Calculated properties

formula; symmetry; case; functional; volume [Å^3/atom]; expt.
B4N2AsP; No. 160; 2 + 2 superlattice; PET-OMat-S (machine-learned potential); 9.3; -
barium strontium oxide BaSrO4; No. 59; 2 + 2 superlattice; DFT (PBE); 15.7; -
TiClF; No. 194; -; DFT-LDA; 18.3; -
Ba2Sr2TeSe3; No. 99; 2 + 2 superlattice; PET-OMat-S (machine-learned potential); 36.4; -
Cd2ZnHgS2Se2; No. 160; 2 + 2 superlattice; Stillinger-Weber (force field); 25.1; -
Ba2AgAuBi2 intermetallic; No. 164; 2 + 2 superlattice; RPBE; 35.4; -
Pd2GeSi; No. 31; -; PET-OMAD-S (machine-learned potential); 15.2; -
magnesium zinc cadmium telluride MgZnCd2Te4; No. 25; 2 + 2 superlattice; DFT (PBEsol); 32.3; -
zirconium tantalum nitride ZrTaN2; No. 12; -; DFT (PBEsol); 11.1; -
molybdenum trioxide (MoO3); No. 129; -; DFT (PBE); 14.9; MoO3 (Pnma): volume 12.69 Å³/atom (diffraction)
HfZrW2N4; P-3m1; 2 + 2 superlattice; SevenNet-0 (machine-learned potential); 10.8; -
TiW2VC2; Pm; -; DFT (r2SCAN); 12.1; -
ScLuO3; P3m1; -; DFT (PBE); 12.0; -
TaNbO4F2; No. 123; 1 + 1 superlattice; DFT (PBEsol); 15.1; -
Zn2SeTe; P3m1; -; DFT (PBEsol); 25.1; -
chalcopyrite cadmium germanium arsenide; -; -; MACE-MPA-0 (machine-learned potential); 26.3; -
TaSeS; No. 160; 4 + 4 superlattice; PBE+D3(BJ); 19.7; -
TaAlAg2 intermetallic; No. 49; 2 + 2 superlattice; PET-OMAD-S (machine-learned potential); 16.7; -
InGa2AsSb2; No. 156; -; PBE+D3; 29.6; -
PtNiZn2 intermetallic; No. 47; -; DFT (r2SCAN); 12.9; -
Sn4SSeTe2; Pm; -; DFT-LDA; 27.6; -
nickel disilicide (NiSi2); No. 225; -; DFT (PBEsol); 13.0; volume 13.17 Å³/atom (diffraction)
HgZnSeS; P3m1; 3 + 3 superlattice; PBEsol+D3; 23.7; -
MgCdSeS; No. 24; 1 + 1 superlattice; DFT (PBEsol); 25.3; -
ZrBr2Cl2; P-1; 1 + 1 superlattice; PET-OMAD-S+D3(BJ) (machine-learned potential); 27.9; -
BaSrHfSnO6; No. 216; 1 + 1 superlattice; SevenNet-0 (machine-learned potential); 14.4; -
Ni2SnBi; P-6m2; 1 + 1 superlattice; DFT (r2SCAN); 18.0; -
Zr4S4SeTe3; Cm; -; DFT (PBEsol); 25.4; -
SnPbZrRuO6; No. 160; 1 + 1 superlattice; DFT (PBE); 13.8; -
titanium tantalum niobium carbide TiTaNbC3; No. 156; -; PET-OMat-S (machine-learned potential); 11.0; -
ZnHfO3; R-3c; -; DFT (PBEsol); 11.7; -
BaSrNbTiO6; No. 99; 1 + 1 superlattice; SevenNet-0 (machine-learned potential); 13.4; -